HSE06 hybrid DFT predicts that V₅Ni in Cmmm has a V/N of 12.5 Å^3/atom.
MACE-MPA-0 (machine-learned potential) predicts that La2PdZnAs2O2 in P-4m2 (+0.8% uniaxial strain along [100]) has a V/N of 18.5 Å^3/atom.
r2SCAN meta-GGA gives TiGeO₄ in P-42₁m a V/N of 9.9 Å^3/atom.
HISS gives CoPdNi₂ in R3m (remark: doubtful: the cell isn't fully relaxed) a V/N of 13.0 Å^3/atom.
r²SCAN0 predicts that Pb₂ZnO₃ in Immm has a V/N of 15.3 Å^3/atom.
DFT (PBEsol) predicts that NiPtF₆ in R-3 has a V/N of 11.9 Å^3/atom. In the lab, it shows a volume of 12.00 Å³/atom (diffraction).
HSE06 hybrid DFT gives NiAs-type SnCu in P6₃/mmc a V/N of 18.9 Å^3/atom. Experimentally, it has a volume of 19.33 Å³/atom (diffraction).
B3PW91 gives Cu₂MgGeSe₄ in I-42m a V/N of 23.0 Å^3/atom.
HISS gives Ca₂InGaN₂ in P4mm (at p = 3 GPa) a V/N of 16.4 Å^3/atom.
r2SCAN meta-GGA gives Sc₆Ag₄AlIn in I4/mmm a V/N of 20.3 Å^3/atom.
r²SCAN+SOC gives NbPdGa in I4mm a V/N of 15.5 Å^3/atom.
r²SCAN+D3(BJ) gives trigonal BaSi2 in P-3m1 (+1.5% biaxial strain in the (0001) plane) a V/N of 25.7 Å^3/atom. In experiments on unstrained BaSi2 (P-3m1), the volume is 25.20 Å³/atom (diffraction).
DFT (PBEsol) gives Cd₄PbS₃Te₂ in R3m a V/N of 30.3 Å^3/atom.
PET-OMat-S (machine-learned potential) predicts that spinel cadmium indium oxide (-1% biaxial strain parallel to (110)) has a V/N of 14.4 Å^3/atom. In the lab, unstrained CdIn2O4 (Fd-3m) shows a volume of 13.75 Å³/atom (diffraction).
SevenNet-0 (machine-learned potential) predicts that In₂AlN₃ in Pm has a V/N of 14.1 Å^3/atom.
r2SCAN meta-GGA predicts that TiIr₂In in P4/mmm has a V/N of 15.8 Å^3/atom.